First-principles data

Crystal & Space group & System & Method & Remark & Result & measured \\
\hline
ordered GaTe$_{0.75}$Se$_{0.25}$ & P3m1 & +3% [0001] uniaxial strain, lateral dimensions fixed & PBE+D3(BJ) & doubtful & electron effective mass m* 0.11 m_e & - \\
ZrO$_{2}$ & P4$_{2}$/nmc & +3% [110] uniaxial strain, lateral dimensions fixed & PBEsol & without LO-TO splitting & ω$_{max}$(Γ) 624 cm-1 & unstrained ZrO2 (tetragonal, P42/nmc): highest zone-centre phonon = 648 cm⁻¹ (powder, Raman spectroscopy) \\
CdZnS2 & P3m1 & P3m1 order with 12% unlike pairs & LDA & - & cell volume per atom 21.6 A^3/atom & - \\
Cr$_{2}$WAlN$_{4}$ & P3m1 & - & MACE-MPA-0 (machine-learned potential) & - & isotropic shear modulus μ (Hill approximation) 121.8 GPa; Young's modulus (Voigt–Reuss–Hill average) 315.2 GPa; c$_{11}$ 451.8 GPa; c$_{12}$ 167.6 GPa; c$_{13}$ 141.1 GPa; c$_{33}$ 490.3 GPa & - \\
ordered ZnS$_{0.25}$Se$_{0.25}$Te$_{0.5}$ & Pm & at 0.5 GPa & PBE & - & calculated band gap E$_{g}$ 0.39 eV & - \\
InAlPAs & R3m & (0001) plane strained biaxially by -1% & LDA & - & reciprocal of the direction-averaged inverse hole effective mass 0.157 m_e; energy relative to the unstrained structure 2.234 meV atom⁻¹; average in-plane stress (tensile positive) -1.542 GPa & - \\
In3B2AlSb6 & C222 & - & PBEsol & - & cell volume per atom 27.3 A^3/atom & - \\
Cd$_{5}$HgZn$_{2}$Se$_{8}$ & P3m1 & uniaxial strain ε = +2% along [0001] & SevenNet-l3i5+D3(BJ) (machine-learned potential) & - & cell volume per atom 27.5 A^3/atom & - \\
Hf$_{2}$CN & Pm & - & TPSS & - & N(E) within ~0.4 eV of E$_{F}$ 0.218 states/eV per atom & - \\
Sr2TiSnO6 & I4/m & +3% uniaxial strain along [001] & PET-OMAD-S (machine-learned potential) & - & energy relative to the unstrained structure 7.672 meV atom⁻¹; uniaxial stress σ (positive in tension) 6.377 GPa & - \\
Heusler MnNi$_{2}$Sb & - & - & rSCAN & - & N(E) within ~0.2 eV of E$_{F}$ 0.493 states/eV per atom; mean Fermi speed 4.866 10⁵ m/s; spin polarisation near the Fermi level -15.40 %; maximum local spin moment 3.881 Bohr magnetons & - \\
ordered Si$_{1.5}$Ge$_{0.5}$C & P3m1 & - & r2SCAN & - & formation energy 0.08 eV per atom & - \\
BaSi$_{6}$N$_{8}$ & Imm2 & - & r2SCAN & - & cell volume per atom 12.0 A^3/atom & - \\
TiVCSn & Pmm2 & at 10 GPa & PBE & - & N(E) within ~0.2 eV of E$_{F}$ 0.807 states/eV per atom & - \\
Y2InGaO6 & P-6m2 & -2% uniaxial strain along [1-100] & WC & - & electron effective mass m* 0.37 m_e & - \\
Na$_{3}$Cr$_{3}$GeO$_{8}$ & P2/m & uniaxial strain ε = +1% along [010] & PBEsol & - & electron effective mass m* 1.05 m_e & - \\